Simulation summary

| compound | space group | case | theory | remark | result | lab value |
|---|---|---|---|---|---|---|
| CoGe | F-43m | - | DFT-LDA | - | volume 17.0 Å³ per atom | - |
| Ga4As3Bi | Pmm2 | at 6 GPa | DFT (PBEsol) | - | density of states within about 0.2 eV of the Fermi level 0.013 states/eV per atom | - |
| orthorhombic BaSrZr₂O₆ | Pmm2 | uniaxial strain ∥ [010]: -0.5% | r2SCAN meta-GGA | doubtful | hole mass (harmonic mean over directions) 1.406 m_e | - |
| hexagonal hafnium nitride | P6₃/mmc | - | DFT (PBEsol) | - | volume 11.9 Å³ per atom | HfN (Fm-3m): volume 11.53 Å³/atom (diffraction) |
| trigonal CdHgSSe | P3m1 | ε_biax = +2% in the (0001) plane, all other strains zero | Stillinger-Weber (force field) | - | lowest optical phonon at the zone centre (negative if imaginary) 67.13 cm⁻¹ | - |
| tetragonal Al₂PAs | P-4m2 | - | DFT (PBE) | - | volume 22.2 Å³ per atom | - |
| MnTiCl₆ | - | sheet, -1.2% in-plane biaxial strain | PBE+D2 | - | ionization potential 6.19 eV | - |
| rhombohedral Cs₆OCl₄ | R-3c | uniaxial strain ∥ [11-20]: -1.6% | DFT (PBEsol) | - | mean transverse strain 0.418 % | - |